Simulation summary

| crystal | symmetry | system | method | remark | highest zone-center phonon [cm⁻¹] | measured |
|---|---|---|---|---|---|---|
| SrSnO2 | Pmmn | - | DFT (PBEsol) | without LO-TO splitting | 667 | - |
| MgZnPb2As4 | I-4 | +2.4% uniaxial strain along [100], other dimensions held | DFT (PBEsol) | without LO-TO splitting | 285 | - |
| Zr-Nb-Co compound Zr2NbCo2 | Immm, no. 71 | - | HSE06 hybrid DFT | without LO-TO splitting | 252 | - |
| CdI2-type TiTe2 | - | - | r²SCAN+D3(BJ) | without LO-TO splitting | 275 | - |
| zincblende CdSe | F-43m, no. 216 | biaxially strained by -1% in the (110) plane | HSE06 hybrid DFT | without LO-TO splitting | 166 | unstrained CdSe (zincblende, F-43m): zone-centre TO phonon 169 cm⁻¹ (300 K) |
| In7N3As3Sb | Imm2, no. 44 | ε_[001] = -1.6%, uniaxial | PET-OMAD-S (machine-learned potential) | without LO-TO splitting | 486 | - |
| Cd-Sn compound CdSn | Pm-3m, no. 221 | lattice fixed to that of InSn | DFT-LDA | without LO-TO splitting | 72 | - |
| PdIr7Si4 (palladium iridium silicide) | I-42m, no. 121 | - | PET-OMat-S (machine-learned potential) | without LO-TO splitting | 371 | - |
| Al5GaN5Sb | R3, no. 146 | - | DFT (PBEsol) | without LO-TO splitting | 686 | - |
| In6NP4As | R3, no. 146 | biaxially strained by -1% in the (0001) plane | r2SCAN meta-GGA | without LO-TO splitting | 470 | - |
| Y2Pt3Si (yttrium platinum silicide) | R-3m, no. 166 | - | DFT (PBEsol) | without LO-TO splitting | 284 | - |
| Cr-Ni compound CrNi4 | I4/m, no. 87 | - | HSE06 hybrid DFT | without LO-TO splitting | 292 | - |
| Mg-Pt-Zn compound Mg3PtZn2 | P4/mmm, no. 123 | - | DFT (PBEsol) | without LO-TO splitting | 320 | - |
| V-Pt-Ga compound VPtGa | F-43m, no. 216 | - | r2SCAN meta-GGA | without LO-TO splitting | 229 | - |
| NiAlAs (nickel aluminum arsenide) | F-43m, no. 216 | lattice fixed to that of NiAlP | DFT (PBEsol) | without LO-TO splitting | 337 | - |
| Ba2Au3Pb | Pmm2 | - | PET-MAD-S 1.6 (machine-learned potential) | without LO-TO splitting | 126 | - |
| Zn3Mg2S3Te2 | R3m, no. 160 | ε_[1-100] = +1%, uniaxial | PET-OMat-S (machine-learned potential) | without LO-TO splitting | 347 | - |
| SnSi4C5 | I-4m2, no. 119 | - | DFT (PBEsol) | without LO-TO splitting | 876 | - |
| Rb3In2I5 (rubidium indium iodide) | C2/m, no. 12 | - | DFT (PBEsol) | without LO-TO splitting | 86 | - |
| ZrSeTe | C2/m, no. 12 | - | rVV10 | without LO-TO splitting | 222 | - |
| MgSnN2 (magnesium tin nitride) | R3m, no. 160 | - | PET-OMat-S (machine-learned potential) | without LO-TO splitting | 637 | - |
| NaAlPH | P63mc | at 5 GPa | DFT (PBEsol) | without LO-TO splitting | 1684 | - |
| V4GaGe | P4/mmm | +2% biaxial strain in the (001) plane | DFT (PBEsol) | without LO-TO splitting | 325 | - |
| InNbO4 (indium niobium oxide) | F-43m, no. 216 | - | DFT (PBEsol) | without LO-TO splitting | 976 | InNbO4 (P2/c): highest zone-centre phonon 817 cm⁻¹ (powder, Raman spectroscopy) |